Ag7Ga8MoS12Te4 (space group P1, triclinic) / r2SCANh / theoretical VBM–CBM gap: 0.73 eV
Be8SiTe12Zn3 (space group P1, triclinic) / r2SCANh / theoretical VBM–CBM gap: 1.05 eV
ordered Cd0.5Zn0.5Se (space group P-4m2, tetragonal) / HSEsol / theoretical VBM–CBM gap: 1.74 eV [measured: Cd0.5Zn0.5Se (alloy, F-43m): band gap 2.1 eV (experimental value quoted from Adachi's 2009 compilation)]
KNaCu2Se2 (space group P-3m1) / DFT-HSE06 / theoretical VBM–CBM gap: 1.23 eV
CsCdAs (cesium cadmium arsenide) (space group P4/nmm, tetragonal) / G0W0 with spin-orbit coupling / theoretical VBM–CBM gap: 0.88 eV
La3GaN (lanthanum gallium nitride) (space group Pm-3m, cubic) / DFT-r2SCAN / theoretical VBM–CBM gap: 0.00 eV
FeAlN2 (space group Pna21) / DFT-HSE06 / theoretical VBM–CBM gap: 3.26 eV
AuGaTe2 (space group P-4m2) / DFT-HSE06 / theoretical VBM–CBM gap: 0.00 eV
Ag14O37Sb12 (space group Imm2, orthorhombic) / DFT-HSE06 / theoretical VBM–CBM gap: 0.00 eV
Rb2CdZn5O7 (rubidium cadmium zinc oxide) (space group Pmn21, orthorhombic), start: r²SCAN / GW (G0W0@r2SCAN) / theoretical VBM–CBM gap: 2.67 eV
CdCu2GeS2Se2 (space group C2, monoclinic) / DFT-HSE06 / theoretical VBM–CBM gap: 1.24 eV
sulfur trioxide (SO3) (space group P212121, orthorhombic) / DFT-r2SCAN / theoretical VBM–CBM gap: 6.24 eV
GeSi8 (space group F-43m, cubic), start: r²SCAN / GW (G0W0@r2SCAN) / theoretical VBM–CBM gap: 1.30 eV
ordered Ga0.5Al1.5O3 (space group R-3, rhombohedral) / DFT-HSE06 / theoretical VBM–CBM gap: 6.94 eV [measured: Ga0.5Al1.5O3 (alloy, R-3c): band gap 7.88 eV (film, XPS energy-loss onset)]
As2S2W (space group Pc, monoclinic) / an optimally tuned hybrid with spin-orbit coupling / theoretical VBM–CBM gap: 1.24 eV
AgBa2O5P (space group Pbcm, orthorhombic) / DFT-HSE06 / theoretical VBM–CBM gap: 3.50 eV